First-principles data

DFT-PBEsol gives SnSi2C3 [P6_3mc] an average volume per atom of 12.1 Å^3/atom.
DFT-PBE gives CsTlHBr [P4mm] an average volume per atom of 38.9 Å^3/atom.
DFT-PBE gives PbVO2S [P4/mmm] (at 6 GPa) an average volume per atom of 14.3 Å^3/atom.
DFT (LDA) gives Mg3Zn5Se2Te6 [R3m] an average volume per atom of 27.3 Å^3/atom.
PET-MAD-S 1.6 (machine-learned potential) gives Ba2Ag2PBi [P-6m2] (-0.75% biaxial strain in the (11-20) plane) an average volume per atom of 29.4 Å^3/atom.
DFT-PBE predicts that Cs2RbF3 [I4/mmm] has an average volume per atom of 27.1 Å^3/atom.
DFT (LDA) predicts that ZrAu [Pm-3m] has an average volume per atom of 19.0 Å^3/atom.
DFT-PBE gives PbCaFeTaO6 [F-43m] (at 9 GPa) (remark: doubtful) an average volume per atom of 11.4 Å^3/atom.
DFT-PBEsol gives BaPbTi2O6 [Amm2] (-0.75% biaxial strain in the (001) plane) an average volume per atom of 12.5 Å^3/atom.
r2SCAN+rVV10 predicts that Ta2VN3 [P-6] has an average volume per atom of 10.7 Å^3/atom.
In experiments on GaP (F-43m), the volume is 20.24 Å³/atom (diffraction). GFN1-xTB (tight binding) gives gallium(III) phosphide (GaP) [R-3m] an average volume per atom of 23.6 Å^3/atom.
As measured, ZnSe (F-43m) has a volume of 22.55 Å³/atom (diffraction). PBE+D3(BJ) predicts that zinc(II) selenide (ZnSe) has an average volume per atom of 22.7 Å^3/atom.